First-principles data

Formula & Space group & System & Functional & Remark & Result & observed \\
\hline
AlIn$_2$Sc$_2$N$_5$ & I4mm, tetragonal & +0.8% uniaxial strain along [001] & GGA-PBE & doubtful: the gap is so narrow that the bands may be inverted & directionally averaged hole effective mass (harmonic mean) 0.632 m_0 & - \\
TaWSSe3 & P3m1 & - & PBE+D3(BJ) & - & B$_0$ 57 GPa & - \\
CoPt2Ni & Cmmm & +1.5% biaxial strain in the (100) plane & GGA-PBEsol & not the ground state & electronic density of states near the Fermi level (within about 0.4 eV) 1.575 states/eV per atom; largest local magnetic moment (spin contribution) 1.862 Bohr magnetons; energy difference ΔE with respect to the unstrained lattice 7.623 meV/atom; average of the two in-plane principal stresses (tension taken as positive) 6.331 GPa & - \\
TiHfI$_8$ & P2, monoclinic & - & r²SCAN & doubtful: it includes the strain energy of another functional's geometry & ΔE$_f$ -1.13 eV/atom & - \\
YAlGa2N4 & I-4 & - & GGA-PBEsol & - & cell volume per atom 12.5 Å3/atom & - \\
Ga$_2$NP & P3m1, trigonal & +3% biaxial strain in the (0001) plane & r2SCAN+rVV10 & - & density of states at the Fermi level 0.061 states/eV per atom & - \\
GaNaSe$_2$ & I4/mcm, tetragonal & - & PET-OMat-S (machine-learned potential) & - & B$_0$ 26 GPa & - \\
CdPbS$_2$ & R-3m, rhombohedral & on the lattice of PbCdSe2 & LDA & without LO-TO splitting & ω$_{max}$(Γ) 221 cm-1 & - \\
AlCo & Pm-3m & on the lattice of HfCo & rev-vdW-DF2 & - & electronic density of states near the Fermi level (within about 0.2 eV) 0.704 states/eV per atom; mean Fermi speed 2.793 10⁵ m/s; spin polarisation near the Fermi level 40.19 %; largest local magnetic moment (spin contribution) 0.212 Bohr magnetons & - \\
Al$_3$Cu$_3$Ni & Cm, monoclinic & - & rSCAN & doubtful: it includes the strain energy of another functional's geometry & ΔE$_f$ -0.31 eV/atom & - \\
Al$_2$AsN & P4/mmm, tetragonal & -3% uniaxial strain along [100] & PET-MAD-S 1.6 (machine-learned potential) & - & energy difference ΔE with respect to the unstrained lattice 10.40 meV/atom; uniaxial stress (+ tensile, − compressive) -8.188 GPa & - \\
NaAg3I4 & P-43m & +0.75% biaxial strain in the (001) plane & GFN1-xTB (tight binding) & - & directionally averaged hole effective mass (harmonic mean) 0.735 m_0; energy difference ΔE with respect to the unstrained lattice 0.313 meV/atom; average of the two in-plane principal stresses (tension taken as positive) 0.180 GPa & - \\
scandium orthotantalate (ScTaO$_4$) & Cmmm, orthorhombic & -3.6% biaxial strain in the (001) plane & MACE-MPA-0 (machine-learned potential) & - & cell volume per atom 11.6 Å3/atom & - \\
Mo$_2$TiReTe$_8$ & Pmm2, orthorhombic & - & rVV10 & - & net spin moment 0.02 Bohr magnetons per atom & - \\
MgZn3S3Se & R3m & +0.5% uniaxial strain along [1-100] & GGA-PBEsol & - & cell volume per atom 20.9 Å3/atom & - \\
Ga3AlN4 & Cm & +2% biaxial strain in the (001) plane & GGA-PBE & - & cell volume per atom 11.8 Å3/atom & - \\
TiPbSr$_2$O$_6$ & P4/mmm, tetragonal & - & GGA-PBEsol & - & c$_{33}$ 283.2 GPa; c$_{44}$ 68.23 GPa & - \\
MoZrHf$_2$N$_4$ & P-6m2, hexagonal & P-6m2 order with 0% unlike pairs & GGA-PBEsol & - & ΔE$_f$ -1.28 eV/atom & - \\
Ga$_4$Na & I4/mmm, tetragonal & +1% uniaxial strain along [001], other dimensions held & GGA-PBEsol & - & mean NN distance 2.702 Å; minimum first-shell distance around Ga 2.507 Å; largest Ga–ligand distance in the first coordination shell 2.632 Å & - \\
BiInBr6 & - & sheet, +1.2% biaxial strain in its plane & GGA-PBEsol & - & lowest Γ-point phonon frequency excluding acoustic modes (imaginary reported as negative) 27.82 cm-1 & - \\
BeMgO$_2$ & P3m1, trigonal & +1.5% uniaxial strain along [1-100] & HSE06@PBE & - & computed E$_g$ 6.26 eV & - \\
trigonal Se & P3221 & - & r²SCAN & - & directionally averaged hole effective mass (harmonic mean) 0.493 m_0 & hole mass = 1.4 m_e (trigonal, density-of-states) \\
tantalum monophosphide (TaP) & P6$_3$/mmc, hexagonal & at 2.5 GPa & MACE-MPA-0 (machine-learned potential) & - & lowest Γ-point phonon frequency excluding acoustic modes (imaginary reported as negative) 98.38 cm-1 & - \\
GaVC2 & P3m1 & +3.6% biaxial strain in the (0001) plane & GGA-PBE & - & electronic density of states near the Fermi level (within about 0.2 eV) 0.314 states/eV per atom & - \\
Ta$_5$ZrHf$_4$Si$_6$ & P3, trigonal & +2.4% biaxial strain in the (0001) plane & GGA-PBEsol & - & electronic density of states near the Fermi level (within about 0.4 eV) 0.647 states/eV per atom; energy difference ΔE with respect to the unstrained lattice 23.79 meV/atom; average of the two in-plane principal stresses (tension taken as positive) 9.054 GPa & - \\
AgKBrI & R3m, rhombohedral & at 1.5 GPa & GGA-PBEsol & - & cell volume per atom 29.5 Å3/atom & - \\
MgLi$_2$Sb & P6$_3$/mmc, hexagonal & - & r²SCAN & - & computed E$_g$ 0.00 eV & - \\
CaCu5-type lanthanum pentanickel & P6/mmm, hexagonal & - & GGA-PBEsol & - & electronic density of states near the Fermi level (within about 0.2 eV) 1.006 states/eV per atom; spin polarisation near the Fermi level -25.12 %; largest local magnetic moment (spin contribution) 0.336 Bohr magnetons & - \\
4H-carborundum & P6$_3$mc, hexagonal & started as P63mc & WC & - & cell volume per atom 10.5 Å3/atom & SiC (R3m): volume = 10.33 Å³/atom (diffraction) \\
MoWTa & Amm2, orthorhombic & - & r²SCAN & - & ΔE$_f$ -0.12 eV/atom & - \\
ScSbSe$_2$Te & - & freestanding sheet & GGA-PBEsol & doubtful & ionization potential (IP) 5.16 eV & - \\
Ti$_2$SnCaO$_6$ & P4/mmm, tetragonal & - & GGA-PBE & - & lowest Γ-point phonon frequency excluding acoustic modes (imaginary reported as negative) -175.8 cm-1; average electronic part of the relative permittivity 7.638 & - \\